Calculated properties

## demicheleite-(Cl) (BiSCl) [Pnma]
rev-vdW-DF2 results
volume: 26 Å³ per atom
measured: volume = 25.79 Å³/atom (diffraction)

## TaMo₂C [#139]
r2SCAN results
spin polarisation of the current, negative for the minority spin: 0.0 %
lowest plasma frequency of any direction: 6.61 eV
highest plasma frequency of any direction: 6.91 eV
resistivity times mean free path: 9.1 10⁻¹⁶ Ω m²
resistivity times mean free path, along the best axis: 8.3 10⁻¹⁶ Ω m²
resistivity times mean free path, along the worst axis: 9.6 10⁻¹⁶ Ω m²

## Li4Ca3Si2N6 [C2/m]
r2SCAN results
volume: 11 Å³ per atom

## TiWRe₂ [#225]
r²SCAN, quasi-harmonic to first order results
mean linear thermal expansion at 300 K by r2SCAN: 4.8 10⁻⁶/K
mean linear thermal expansion from 300 to 1000 K by r2SCAN: 5.1 10⁻⁶/K
mean Grüneisen parameter at 300 K by r2SCAN: 1.69

## BiCuW₂O₈ [#2]
HSE06 results
formation energy: -1.7 eV per atom

## Mg₂ZnAs₂ [#156]
HSE06 results
calculated least direct gap: 1.32 eV
density: 4.34 g/cm³
energy above competing phases: 6 meV/atom

## SnI₂ [#62]
r²SCAN+rVV10 results
formation energy: -0.5 eV per atom
measured: SnI2 (monoclinic, C2/m): formation enthalpy = -144 kJ/mol, or -0.497 eV/atom

## AuAlGeS4 [I-4]
r²SCAN+rVV10 results
calculated band gap: 1.8 eV